Simulation summary

| crystal | symmetry | system | expt. | method | remark | ΔEf [eV/atom] |
|---|---|---|---|---|---|---|
| Tl2Cd2Cl3I3 | P-4m2, No. 115 | - | - | PET-OMat-S (machine-learned potential) | - | -0.92 |
| InGaSSe | R3m, No. 160 | - | - | DFT-LDA | - | -0.55 |
| Ca3Pt3CdPb | R-3m | - | - | DFT (PBEsol) | - | -0.24 |
| HfZrGe2O8 | P-4m2, No. 115 | - | - | DFT (PBE) | - | -2.32 |
| Hg4CI4 | I4/mmm, No. 139 | - | - | DFT (PBE) | doubtful: it includes the strain energy of another functional's geometry | 0.45 |
| CdZn2O3 | P3m1, No. 156 | - | - | MACE-MPA-0 (machine-learned potential) | - | -1.39 |
| CdFeCr4S8 | F-43m, No. 216 | - | - | MACE-MPA-0 (machine-learned potential) | not the ground state | -0.61 |
| GaAlInN3 | P3m1, No. 156 | - | - | PET-MAD-S 1.6 (machine-learned potential) | - | -0.44 |
| ordered Zr0.5Ti0.5O2 | P-4m2, No. 115 | - | ZrTiO4 (alloy, Pbcn): formation enthalpy -2024 kJ/mol, or -3.497 eV/atom (298 K, oxide-melt solution calorimetry) | WC | - | -3.32 |
| In4TeSe2S | P3m1, No. 156 | P3m1-ordered, unlike-pair fraction 12% | - | PBE+D4 | - | -0.43 |
| Mo4TiN5 | R-3m, No. 166 | - | - | SevenNet-l3i5 (machine-learned potential) | - | -0.45 |
| Hf2ZrO6 | Immm, No. 71 | - | - | DFT (PBE) | doubtful: it includes the strain energy of another functional's geometry | -3.44 |
| AsSbSeTe2 | Imm2, No. 44 | - | - | DFT (PBE) | doubtful: it includes the strain energy of another functional's geometry | 0.07 |
| TaMoCN | R3m, No. 160 | - | - | DFT (PBE) | doubtful: it includes the strain energy of another functional's geometry | -0.56 |
| ordered Sc0.5Al0.5N | R-3m, No. 166 | R-3m-ordered, unlike-pair fraction 12% | - | r2SCAN meta-GGA | - | -1.76 |
| NaInCl4 | R-3m, No. 166 | - | - | DFT (PBEsol) | - | -1.22 |
| HfTi2N3 | P-3m1, No. 164 | - | - | PET-OMAD-S (machine-learned potential) | - | -1.93 |
| CoNiSi | P3m1 | - | - | PET-OMat-S (machine-learned potential) | - | -0.45 |
| Ir2GaSn | P-6m2, No. 187 | - | - | r2SCAN meta-GGA | doubtful: it includes the strain energy of another functional's geometry | -0.26 |
| MoAg | P4/mmm, No. 123 | - | - | DFT-LDA | - | 0.44 |
| SnGe4SSe4 | C2/m | - | - | DFT (PBEsol) | - | -0.27 |
| LaBiFe2O6 | P4/mmm, No. 123 | - | - | r2SCAN meta-GGA | doubtful: it includes the strain energy of another functional's geometry | -1.96 |
| Ti4HCl | P2/m, No. 10 | - | - | DFT (PBEsol) | doubtful: it includes the strain energy of another functional's geometry | -0.36 |
| Hf2TiS6 | Immm | - | - | DFT (PBE) | - | -1.09 |
| HgP4 | P2_1/c, No. 14 | - | - | DFT (PBEsol) | - | 0.03 |
| SrMnTaO5 | C2/c | - | - | PBE+U | - | -2.95 |
| MoSSe | P3m1 | - | - | rVV10 | doubtful: it includes the strain energy of another functional's geometry | -0.76 |
| PdSeTe | P3m1, No. 156 | - | - | r2SCAN+rVV10 | - | -0.34 |
| TiTaAl6 | P4/mmm, No. 123 | - | - | r2SCAN meta-GGA | - | -0.41 |
| Cd2Mg2S3Te | P3m1, No. 156 | - | - | MACE-MPA-0 (machine-learned potential) | - | -0.94 |
| ScCuFe2S4 | P4/mmm, No. 123 | - | - | DFT (PBE) | - | -0.45 |
| InGa2AlSb4 | Cm, No. 8 | - | - | LAK | doubtful: it includes the strain energy of another functional's geometry | -0.22 |